HfTi2Ni (P4/mmm) / r2SCAN meta-GGA / atomic volume 16.3 A^3/atom
monoclinic LiTeF5 (Cc, no. 9) / r2SCAN meta-GGA / atomic volume 14.9 A^3/atom
cubic SnIrNiMg (F-43m, no. 216) / r2SCAN meta-GGA / atomic volume 15.2 A^3/atom
orthorhombic RhSrSb2 (Cmcm, no. 63) / r²SCAN+rVV10 / atomic volume 25.6 A^3/atom
tetragonal Pt2Th (I4/mmm, no. 139) / r2SCAN meta-GGA / atomic volume 21.1 A^3/atom
CmOCl (P4/nmm) / r2SCAN meta-GGA / atomic volume 18.1 A^3/atom
triclinic C10H18MgN12O6 (P-1, no. 2) / r²SCAN+rVV10 / atomic volume 8.9 A^3/atom [measured: volume 9.93 Å³/atom (100 K, diffraction)]
TiNb4Mo5 (P4/mmm) / r2SCAN meta-GGA / atomic volume 16.5 A^3/atom